NaErO2 [No. 15] / r2SCAN (remark: without LO-TO splitting) / highest Γ-point phonon frequency: 568 cm-1
Bi2MoO6 [No. 64] / r2SCAN (remark: has imaginary modes; without LO-TO splitting) / highest Γ-point phonon frequency: 921 cm-1 [experiment: Bi2MoO6 (gamma, Pca21): highest zone-centre phonon 853 cm⁻¹ (powder, Raman)]
Ba3Bi2RuO9 [No. 165] / r2SCAN (remark: has imaginary modes; without LO-TO splitting) / highest Γ-point phonon frequency: 613 cm-1
MgZnO2 [No. 166] / r2SCAN (remark: without LO-TO splitting) / highest Γ-point phonon frequency: 557 cm-1
BaSrTiO4 [No. 107] / r2SCAN (remark: without LO-TO splitting) / highest Γ-point phonon frequency: 551 cm-1
Rb3Mo2Cl9 [No. 194] / r2SCAN+U+rVV10 (remark: without LO-TO splitting) / highest Γ-point phonon frequency: 351 cm-1
NaVO2 [No. 12] / r2SCAN+U (remark: without LO-TO splitting) / highest Γ-point phonon frequency: 570 cm-1
NH4V(NH3)O(PO4) [No. 4] / r2SCAN+U+rVV10 (remark: without LO-TO splitting) / highest Γ-point phonon frequency: 3500 cm-1